Calculated properties

| formula | space group | system | theory | remark | result | expt. |
|---|---|---|---|---|---|---|
| Mg₄NiGa₁₂ | Im3̄m, no. 229 | - | DFT-r2SCAN | - | density ρ 5.63 g/cc; decomposition energy ΔEd (compound minus competing phases) 90 meV/atom; cohesive energy (E_coh) 2.77 eV per atom; total DOS at the Fermi energy 0.29 per eV per atom | - |
| Sn2GeSi | I-42d | (211) surface | DFT-r2SCAN | - | surface energy γ 0.95 J m⁻² | - |
| Cd2Sn2SbP3 | C2 | (11-1) surface | r²SCAN+rVV10 | - | surface energy γ 0.72 J m⁻² | - |
| Li2GeSe2 | P21/m | - | r²SCAN+rVV10 | - | bulk modulus 30 GPa | - |
| Rb₂TiAs₂ | Ibam, no. 72 | gap: own, wavelength: 589, thickness: 500 | DFT-r2SCAN | - | calculated Kane energy EP of the lowest direct interband transition 0.00 eV | - |
| ZnGaSnAs₃ | P2₁, no. 4 | - | r²SCAN+rVV10 | - | formation energy per atom -0.29 eV per atom | - |
| Rb₃CuTiS₄ | C222₁, no. 20 | - | DFT-HSE06 | - | calculated minimum vertical gap between the valence and conduction bands 3.21 eV; density ρ 2.98 g/cc; decomposition energy ΔEd (compound minus competing phases) 41 meV/atom | - |
| Sc₂WO₆ | P2/c, no. 13 | - | r²SCANh | - | cell volume per atom 10.8 A^3/atom | - |
| MoSiP4 | R3m | - | HSE06 with spin-orbit coupling where it matters, averaged at 300 K, over all directions | - | HSE06 mean hole effective mass mh* 0.55 m₀ | - |
| MgMnV(BO₃)₂ | P2/m, no. 10 | - | DFT-r2SCAN | - | largest atomic magnetic moment 4.17 Bohr magnetons; magnetization 0.00 T; energy by which FM order is favored over the best competing order -67.2 meV per magnetic atom | - |
| Sr₂Pb(112) surface | Pnma, no. 62 | - | DFT-r2SCAN | - | surface energy γ 0.61 J m⁻² | - |
| ScHfN₂ | P4/mmm, no. 123 | - | DFT-r2SCAN | - | net spin moment 0.00 Bohr magnetons per atom | - |
| NiTe₂ | Pnma, no. 62 | - | DFT-r2SCAN | - | bulk modulus 62 GPa | NiTe2 (P-3m1): bulk modulus 53.3 GPa (synchrotron powder XRD at room temperature) |
| Ra₃PbO | R3̄, no. 148 | - | DFT-r2SCAN | - | formation energy per atom -1.14 eV per atom | - |
| BeCoCr₄O₈ | F4̄3m, no. 216 | temperature: 300, mass of: Be, mass: 24.3 | Boltzmann equation in r²SCAN+U, with Be's mass set to 24.3 | without scattering by spins | κ_lat,b(300 K) from r²SCAN+U BTE calculations with the mass of one atomic species changed 15.62 W m⁻¹ K⁻¹; phonon thermal conductivity in the c direction at room temperature from the BTE with r2SCAN+U force constants and an artificial mass for one element 15.62 W m⁻¹ K⁻¹ | - |
| WOs3 | P63/mmc | - | DFT-r2SCAN | - | density ρ 21.68 g/cc; decomposition energy ΔEd (compound minus competing phases) -4 meV/atom; cohesive energy (E_coh) 8.13 eV per atom; total DOS at the Fermi energy 0.79 per eV per atom | - |
| CsLiSc2Si4O12 | C2/m | temperature: 300, mass of: Cs, mass: 39.1 | Boltzmann equation in PET-MAD, on a structure that the potential relaxed and DFT didn't, with Cs's mass set to 39.1 | - | relative coherence contribution to the lattice thermal conductivity at room temperature (BTE, machine-learned potential, mass of one element modified) 6.59 %; relative contribution of four-phonon processes to the scattering of heat-carrying modes at room temperature, from the Boltzmann transport equation with a machine-learned potential and one element's atomic mass modified 5.0 %; phonon MFP at 50% κL accumulation at room temperature from the MLIP-based BTE with the atomic mass of one element modified 14.7 nm; a-axis lattice thermal conductivity at room temperature (BTE, machine-learned potential, atomic mass of one element modified) 12.24 W m⁻¹ K⁻¹; κph,b (300 K, BTE with an ML potential, modified mass for one atomic species) 11.09 W m⁻¹ K⁻¹; κ_lat,c (300 K, BTE, ML potential, mass substitution on one element) 1.38 W m⁻¹ K⁻¹ | - |
| Bi2MgO6 | P42/mnm | temperature: 300, grain: 50, mass of: Mg, mass: 65.4 | Boltzmann equation in r²SCAN, with Mg's mass set to 65.4 | - | relative coherence contribution to the lattice thermal conductivity at room temperature (BTE, r2SCAN, one element's mass changed) 2.31 %; four-phonon scattering fraction for heat-carrying modes at room temperature from the Boltzmann transport equation with r2SCAN and an altered atomic mass for one element 5.4 %; Λ50 at room temperature (phonon BTE, r2SCAN, mass of one element changed) 59.3 nm; r2SCAN phonon thermal conductivity in the a direction at room temperature from Boltzmann transport theory with one element's mass artificially altered 12.35 W m⁻¹ K⁻¹; r2SCAN lattice thermal conductivity κ_lat in the b direction at room temperature from the Boltzmann transport equation with one element's mass altered 12.35 W m⁻¹ K⁻¹; c-axis lattice thermal conductivity at room temperature from the Boltzmann transport equation in r2SCAN with the atomic mass of one element altered 12.46 W m⁻¹ K⁻¹ | - |
| BaCo₂Mn₂O₈ | C2/m, no. 12 | - | r²SCAN+U | - | density ρ 4.69 g/cc; decomposition energy ΔEd (compound minus competing phases) -16 meV/atom | - |
| Ti₆Os₅Cd | P4/mmm, no. 123 | - | DFT-r2SCAN | the magnetic order is undecided | net spin moment 0.00 Bohr magnetons per atom | - |
| Cu₃Ga(111) surface | Pm3̄m, no. 221 | - | DFT-r2SCAN | - | work function φ 4.83 eV | - |
| Ta₂Tl₂CS₂(0001) surface | R3̄m, no. 166 | - | r²SCAN+rVV10 | - | work function φ 3.18 eV | - |
| LiSi₆C₆ | P3m1, no. 156 | - | DFT-r2SCAN | - | formation energy per atom -0.25 eV per atom | - |
| ZnSiSb₂ | I4̄2d, no. 122 | carriers: holes | PBEsol, with HSE06's band energies | - | full-matrix-element hole mobility along the axis where it is largest 1600 cm²/(V s); μp in the basal plane of a uniaxial (tetragonal, trigonal or hexagonal) crystal 1200 cm²/(V s); mobility of holes in the c direction for tetragonal, trigonal or hexagonal symmetry 1600 cm²/(V s); p-type weighted mobility μp(md*/m0)^(3/2) 220 cm²/(V s); momentum scattering time of holes 240 fs; p-type Seebeck coefficient magnitude predicted by that model for 10¹⁸ carriers/cm³ 320 μV/K | - |
| Li₂MgGa | F4̄3m, no. 216 | - | DFT-r2SCAN | - | formation energy per atom -0.25 eV per atom | - |
| K₂LiCoH₆ | Fm3̄m, no. 225 | - | DFT-HSE06 | - | calculated minimum vertical gap between the valence and conduction bands 4.15 eV | - |
| Sn3TeSe2 | Pnma | (301) surface | r²SCAN+rVV10 | perhaps lowered by a distortion | surface energy γ 0.33 J m⁻² | - |
| MnSb₂O₄ | P4₂/mbc, no. 135 | temperature: 300 | Boltzmann equation in PET-OMat, on a structure that the potential relaxed and DFT didn't | - | coherence fraction κC/κL at room temperature (MLIP, BTE) 24.00 %; fraction of the scattering of heat-carrying phonons arising from four-phonon (4ph) processes at room temperature in a Boltzmann transport calculation with a machine learning interatomic potential (MLIP) 17.0 %; cutoff MFP giving half of the total lattice thermal conductivity at room temperature by the BTE with a machine-learned force field 3.6 nm; 300 K lattice thermal conductivity (LTC) along a from the Peierls–Boltzmann equation using a machine-learned potential 1.36 W m⁻¹ K⁻¹; lattice thermal conductivity κb at room temperature from BTE calculations with an ML potential 1.36 W m⁻¹ K⁻¹; phonon thermal conductivity along the c axis at room temperature from the BTE with an ML potential 1.87 W m⁻¹ K⁻¹ | - |
| SrC3H | P-3m1 | - | DFT-r2SCAN | the magnetic order is undecided | net spin moment 0.05 Bohr magnetons per atom | - |
| In₄AsP₃ | P4̄3m, no. 215 | temperature: 300 | r²SCAN+rVV10 | - | largest principal value of the r2SCAN BTE lattice thermal conductivity tensor at room temperature 41.24 W m⁻¹ K⁻¹; average lattice thermal conductivity κL at room temperature without isotope scattering (Boltzmann transport equation, r2SCAN) 41.40 W m⁻¹ K⁻¹; four-phonon contribution to the total scattering rate of heat-carrying phonons at room temperature (BTE, r2SCAN) 29.0 %; phonon MFP at 50% of cumulative κL at room temperature from the Boltzmann transport equation with r2SCAN 747.6 nm; r2SCAN-BTE κl ∥ a at room temperature 41.24 W m⁻¹ K⁻¹; BTE-calculated b-direction phonon thermal conductivity κph at room temperature in r2SCAN 41.24 W m⁻¹ K⁻¹ | - |
| fluorite-type PtGa₂ | - | - | phonons alone in r²SCAN, at 300 K | - | electronic mean free path ℓ at room temperature calculated with r²SCAN 8.0 nm | - |
| AlB2-type MnB₂ | - | - | DFT-r2SCAN | - | cell volume per atom 7.9 A^3/atom | volume 7.93 Å³/atom (diffraction) |